DFT results

We ran PET-OMat-S (machine-learned potential) on Sn2Si4C5Ge in P3m1, no. 156 (+1.5% isotropic strain within the (0001) plane) and found that its volume is 14.3 Å3/atom. When Ni2AgGe in Fm-3m, no. 225 (at the lattice parameters of Ni2ZnGe) is calculated with GGA-PBEsol, the avg. NN distance rNN is 2.480 Å and the mean distance d_avg of the 8 nearest atoms from the Ag site is 2.480 Å. We ran GGA-PBE on α-germanium nitride (remark: without LO-TO splitting) and found that its highest Γ-point phonon frequency is 851 cm^-1. In experiments on Ge3N4 (Fd-3m), the highest zone-centre phonon is 856 cm⁻¹ (powder, Raman spectroscopy). We ran BLYP on Hf2Rh in I4/mcm, no. 140 (remark: without LO-TO splitting) and found that its highest Γ-point phonon frequency is 202 cm^-1.